{"formula": "Mg2Sc2Zr", "sg": "I4/mmm, No. 139", "xc": "r2SCAN", "lattice constant a [Å]": 3.266, "cell parameter along the c axis [Å]": 22.04, "mass density [g/cm3]": 3.245, "mean nearest-neighbor separation [Å]": 3.150, "min. internuclear distance [Å]": 3.097}
{"formula": "NaO3Cl", "sg": "P213, No. 198", "case": "Na-site Mg (MgNa), 1-in-8 replacement", "xc": "r2SCAN", "lattice constant a [Å]": 6.479, "mean dopant–neighbour distance over the 6 closest atoms [Å]": 2.148, "change in average atomic volume [%]": -2.722}
{"formula": "MgAl2Se4", "sg": "P-42m, No. 111", "case": "Se-site As (AsSe), 1-in-16 replacement", "xc": "HSE06", "lattice constant a [Å]": 5.457, "cell parameter along the c axis [Å]": 6.004, "mean dopant–neighbour distance over the 3 closest atoms [Å]": 2.490, "change in average atomic volume [%]": 0.710}
{"formula": "PbSe2", "sg": "I4/mcm", "xc": "r2SCAN", "lattice constant a [Å]": 6.478, "cell parameter along the c axis [Å]": 7.799, "measured": "a = 6.427, c = 7.703 Å (powder X-ray diffraction)"}
{"formula": "Mg2Cu3Ga", "sg": "P63/mmc, No. 194", "case": "Ga-site Hg (HgGa), 1-in-6 replacement", "xc": "r2SCAN", "lattice constant a [Å]": 5.056, "cell parameter along the c axis [Å]": 7.979, "mean dopant–neighbour distance over the 6 closest atoms [Å]": 2.606, "change in average atomic volume [%]": 1.482}
{"formula": "BaPd2Bi3", "sg": "R-3m, No. 166", "xc": "r2SCAN", "lattice constant a [Å]": 8.790, "cell parameter along the c axis [Å]": 16.50}
{"formula": "ordered Sn0.125Si0.875", "sg": "P21/m, No. 11", "xc": "r2SCAN", "lattice constant a [Å]": 6.852, "lattice parameter b [Å]": 3.909, "cell parameter along the c axis [Å]": 13.15}
{"formula": "ordered Sn0.375Si0.625", "sg": "P3m1, No. 156", "case": "Sn-site Al (AlSn) (next to 3 Si and 1 Sn), doped with 16.7% aluminum", "xc": "r2SCAN", "lattice constant a [Å]": 4.034, "cell parameter along the c axis [Å]": 13.86, "mean dopant–neighbour distance over the 4 closest atoms [Å]": 2.504, "change in average atomic volume [%]": -2.600}
{"formula": "ScRhTe", "sg": "F-43m, No. 216", "xc": "HSE06", "lattice constant a [Å]": 6.255, "mass density [g/cm3]": 7.477, "mean nearest-neighbor separation [Å]": 2.708, "mean nearest-neighbour (NN) distance of scandium for a coordination number of 4 [Å]": 2.708}
{"formula": "LaIrZn", "sg": "P31m, No. 157", "case": "Zn-site Al (AlZn), 1-in-9 replacement", "xc": "r2SCAN", "lattice constant a [Å]": 7.303, "cell parameter along the c axis [Å]": 4.071, "mean dopant–neighbour distance over the 12 closest atoms [Å]": 3.038, "change in average atomic volume [%]": 0.291}
{"formula": "TiNi2", "sg": "P63/mmc", "xc": "r2SCAN", "lattice constant a [Å]": 4.701, "cell parameter along the c axis [Å]": 7.667, "mass density [g/cm3]": 7.482, "mean nearest-neighbor separation [Å]": 2.471, "min. internuclear distance [Å]": 2.331}
{"formula": "CaCo2Ga3", "sg": "Cmcm, No. 63", "case": "Ga-site Cd (CdGa) (9-fold site), 1-in-12 replacement", "xc": "r2SCAN", "lattice constant a [Å]": 9.844, "lattice parameter b [Å]": 7.631, "cell parameter along the c axis [Å]": 5.232, "mean dopant–neighbour distance over the 9 closest atoms [Å]": 2.672, "change in average atomic volume [%]": 2.159}
{"formula": "ordered GeS0.25Se0.75", "case": "Ge-site B (BGe) (site 3 of 4) in a sheet, 1-in-16 replacement", "xc": "PBEsol", "lattice constant a [Å]": 3.809, "lattice parameter b [Å]": 8.363, "distance between the outermost atomic planes [Å]": 2.636, "mean dopant–neighbour distance over the 3 closest atoms [Å]": 1.990, "relative change in area per atom [%]": 0.609}
{"formula": "CaCo2SiGe", "sg": "I4mm, No. 107", "xc": "r2SCAN", "lattice constant a [Å]": 3.897, "cell parameter along the c axis [Å]": 10.10}
{"formula": "In5GaP6", "sg": "Cm, No. 8", "xc": "r2SCAN", "lattice constant a [Å]": 17.98, "lattice parameter b [Å]": 4.121, "cell parameter along the c axis [Å]": 8.251}
{"formula": "TaNbSi2P2", "sg": "P4mm, No. 99", "xc": "r2SCAN", "lattice constant a [Å]": 3.426, "cell parameter along the c axis [Å]": 7.734, "mass density [g/cm3]": 7.170, "mean nearest-neighbor separation [Å]": 2.552, "mean nearest-neighbour (NN) distance of tantalum for a coordination number of 9 [Å]": 2.641}
{"formula": "Sc4GeC2Bi", "sg": "P-6m2, No. 187", "xc": "r2SCAN", "lattice constant a [Å]": 3.399, "cell parameter along the c axis [Å]": 14.24}
{"formula": "Hf2Ti2GeSi7", "sg": "C2, No. 5", "case": "Ge-site As (AsGe), 1-in-4 replacement", "xc": "r2SCAN", "lattice constant a [Å]": 8.719, "lattice parameter b [Å]": 8.499, "cell parameter along the c axis [Å]": 4.942, "mean dopant–neighbour distance over the 14 closest atoms [Å]": 2.924, "change in average atomic volume [%]": -0.040}
{"formula": "M-terbium orthotantalate", "xc": "PBEsol", "lattice constant a [Å]": 6.960, "lattice parameter b [Å]": 10.94, "cell parameter along the c axis [Å]": 5.062, "mass density [g/cm3]": 9.119, "mean nearest-neighbor separation [Å]": 1.964, "conventional unit cell angle β [degrees]": 130.3, "measured": "b = 11.019 Å (single crystal, 300 K, single-crystal X-ray diffraction, on the paper's own axes)"}
{"formula": "ZrNi6Ge6", "sg": "P-31m, No. 162", "case": "Ge-site Al (AlGe) (site 2 of 3), 1-in-18 replacement", "xc": "r2SCAN", "lattice constant a [Å]": 5.065, "cell parameter along the c axis [Å]": 7.765, "mean dopant–neighbour distance over the 6 closest atoms [Å]": 2.462, "change in average atomic volume [%]": -0.106}
{"formula": "WTi3C4", "sg": "I4/mmm, No. 139", "xc": "r2SCAN", "lattice constant a [Å]": 4.322, "cell parameter along the c axis [Å]": 8.655}
{"formula": "Ga4Al4P5As3", "sg": "Pmm2, No. 25", "xc": "r2SCAN", "lattice constant a [Å]": 3.920, "lattice parameter b [Å]": 7.840, "cell parameter along the c axis [Å]": 11.06}
{"formula": "MgPdCuO4", "sg": "Imma, No. 74", "case": "Cu-site Zn (ZnCu), 1-in-4 replacement", "xc": "r2SCAN", "lattice constant a [Å]": 5.794, "lattice parameter b [Å]": 5.971, "cell parameter along the c axis [Å]": 8.942, "mean dopant–neighbour distance over the 4 closest atoms [Å]": 2.033, "change in average atomic volume [%]": 0.095}
{"formula": "ZnNbF6", "sg": "Immm, No. 71", "xc": "r2SCAN", "lattice constant a [Å]": 5.645, "lattice parameter b [Å]": 5.647, "cell parameter along the c axis [Å]": 7.985, "mass density [g/cm3]": 3.553, "mean nearest-neighbor separation [Å]": 1.984, "mean nearest-neighbour (NN) distance of niobium for a coordination number of 6 [Å]": 1.980}